Computed values

Compound, Symmetry, Case, Theory, Result, measured
ordered AlSb0.5As0.5, P-4m2, "substitutional silicon impurity at the aluminum site (SiAl), 1 of 16 replaced", PBEsol, lattice constant a 4.197 Å; lattice constant c 5.901 Å; mean distance from the doped site to its 4 nearest neighbours 2.538 Å; change in volume per atom -0.095 %, -
Sb2STe2, C2/m, -, r2SCAN+D3(BJ), lattice constant a 15.29 Å; lattice constant b 4.124 Å; lattice constant c 9.746 Å; β of the conventional cell 96.25 °, -
B2 ZrRu, -, -, PBEsol, lattice constant a 3.232 Å; density 9.460 g/cm³; mean distance to the nearest neighbour 2.799 Å; shortest distance between two atoms 2.799 Å, a = 3.253 Å (diffraction)
galena (PbS), Fm-3m, "substitutional tellurium impurity at the sulfur site (TeS), 1 of 16 replaced", PBE, lattice constant a 6.052 Å; mean distance from the doped site to its 6 nearest neighbours 3.143 Å; change in volume per atom 1.947 %, -
ZnGeCS, I212121, "substitutional iodine impurity at the sulfur site (IS), 1 of 8 replaced", PBEsol, lattice constant a 4.890 Å; lattice constant b 5.012 Å; lattice constant c 10.36 Å; mean distance from the doped site to its 4 nearest neighbours 2.700 Å; change in volume per atom 2.990 %, -
Au3Bi, Pmmn, -, PBEsol, lattice constant a 4.574 Å; lattice constant b 5.845 Å; lattice constant c 6.069 Å; density 16.37 g/cm³; mean distance to the nearest neighbour 2.872 Å; shortest distance between two atoms 2.821 Å, -
CuSe2, Pnnm, "substitutional sulfur impurity at the selenium site (SSe), with 6.25% sulfur", PBE, lattice constant a 5.029 Å; lattice constant b 6.228 Å; lattice constant c 3.802 Å; mean distance from the doped site to its 4 nearest neighbours 2.416 Å; change in volume per atom -0.900 %, -
Pb3Si5, Pmm2, -, r2SCAN, lattice constant a 4.031 Å; lattice constant b 4.242 Å; lattice constant c 12.56 Å, -
ordered Sn0.25Si0.75, R3m, "substitutional antimony impurity at the silicon site (SbSi) (next to 3 Si and 1 Sn), 1 of 21 replaced", PBEsol, lattice constant a 4.070 Å; lattice constant c 19.89 Å; mean distance from the doped site to its 4 nearest neighbours 2.713 Å; change in volume per atom 1.961 %, -
ordered AlP0.5As0.25Sb0.25, Pm, "substitutional silicon impurity at the phosphorus site (SiP) (site 2 of 2), with 25% silicon", PBE, lattice constant a 7.122 Å; lattice constant b 4.029 Å; lattice constant c 7.165 Å; mean distance from the doped site to its 4 nearest neighbours 2.447 Å; change in volume per atom 1.132 %, -
hexagonal diamond Si, P63/mmc, -, PBEsol, lattice constant a 3.824 Å; lattice constant c 6.319 Å; density 2.331 g/cm³; mean distance to the nearest neighbour 2.347 Å; shortest distance between two atoms other than H 2.347 Å, "a = 3.8, c = 6.28 Å (δ-Si, α-La type, decompressed from β-Si); Si (phase not stated): density 2.33 g/cm³ (77 K)"
L12 ScPt3, Pm-3m, "substitutional lithium impurity at the platinum site (LiPt), with 8.33% lithium", PBE, lattice constant a 3.999 Å; mean distance from the doped site to its 12 nearest neighbours 2.814 Å; change in volume per atom -0.403 %, -